Simulation summary

[AM05] Ba3La4O9 [#146] (remark: doubtful: it includes the strain energy of another functional's geometry): formation energy = -3.20 eV/atom
[rMS-RPBEl] ScMoV4 [#216]: cell volume per atom = 15.3 Å^3/atom
[PET-OMat-S (machine-learned potential)] SrZnP [#12], with the lattice vectors of CaZnP: lowest zone-centre optic mode frequency (negative when imaginary) = 111.5 1/cm
[HISS] AgCuZnSiTe4 [#82]: cell volume per atom = 28.2 Å^3/atom
[AM05] Y3Co2Ga [#123], -0.75% (001) biaxial strain: average DOS within approximately ±0.2 eV of the Fermi level = 0.613 states/eV per atom, spin polarization near EF = 10.37 %, largest atomic spin magnetic moment = 0.649 μ_B
[HSE06] ordered Cd0.5Mg0.5S0.5Se0.5 [#160], -0.75% (0001) biaxial strain: calculated minimum direct band gap = 2.163 eV
[HSE06] NiTi [P21/m], +1% uniaxial strain along [100]: lowest zone-centre optic mode frequency (negative when imaginary) = 157.8 1/cm
[r²SCAN+rVV10] Ti4CoAg [#123]: calculated electronic band gap = 0.00 eV
[r2SCAN] ordered In0.8Al0.2As [#82]: electron effective mass m* = 0.04 m_e
[TM] TaMoGe2Si2 [#38]: formation energy = -0.46 eV/atom
[r2SCAN] Al2GaAs3 [#146]: formation energy = -0.56 eV/atom
[PBEsol+D3(BJ)] H5NBr2 [Imm2]: lowest zone-centre optic mode frequency (negative when imaginary) = 64.25 1/cm
[PBEsol] A15 Zr3Au [Pm-3n]: lattice parameter along the a axis = 5.447 Å, volumetric mass density = 9.669 g/cc, average nearest-neighbour interatomic distance = 2.804 Å [observed: a = 5.482 Å (A15)]
[r2SCAN] Sr2Ca2SbBiO [#107], under uniaxial strain of +2% in the [001] direction, other dimensions fixed: average nearest-neighbour interatomic distance = 2.809 Å, shortest bond length from Sb to its first coordination sphere = 3.318 Å, longest center-to-vertex distance in the Sb coordination polyhedron = 3.468 Å
[PBEsol] Ca3CdO4 [Pm-3m]: calculated electronic band gap = 1.20 eV
[PBEsol+DMFT] Ni2CrS4 [#121]: maximum long-time d-shell magnetic moment in the paramagnetic phase = 0.238 μ_B, largest instantaneous d-shell magnetic moment = 1.885 μ_B, quasiparticle mass enhancement factor m*/mb = 1.400
[r2SCAN] ZnGaSnSb3 [#44] (remark: doubtful): average DOS within approximately ±0.4 eV of the Fermi level = 0.065 states/eV per atom
[PBEsol] YNbO4 (yttrium niobate) [#141] (remark: without LO-TO splitting): maximum zone-center phonon frequency (no LO-TO splitting) = 896 1/cm [observed: YNbO4 (M fergusonite (monoclinic), C2/c): highest zone-centre phonon 832 cm⁻¹ (Raman-active modes only, Raman spectroscopy)]
[PET-OMat-S+D3(BJ) (machine-learned potential)] BaAg2SiSe2S2 [#42]: formation energy = -0.88 eV/atom
[PBEsol] rhombohedral lanthanum ferrite: average DOS within approximately ±0.2 eV of the Fermi level = 0.534 states/eV per atom, spin polarization near EF = -62.52 %, largest atomic spin magnetic moment = 2.499 μ_B [observed: LaFeO3 (Pnma): ordered moment 3.77 μB (powder, for Fe, time-of-flight neutron diffraction)]
[HSE06] RbKAgP [#11]: calculated electronic band gap = 1.82 eV
[r²SCAN+SOC] LaPdGaN [P4/nmm]: formation energy = -1.07 eV/atom
[PBEsol] CsRbS [#194]: c33 = 19.10 GPa, c44 = 13.66 GPa, Poisson's ratio (Hill) = 0.261, aggregate compressional wave velocity VP = 2.821 km s⁻¹, isotropic aggregate VS = 1.604 km s⁻¹, elastic Debye temperature θD = 164.0 K
[r2SCAN] PtZn3 [#187]: calculated electronic band gap = 0.00 eV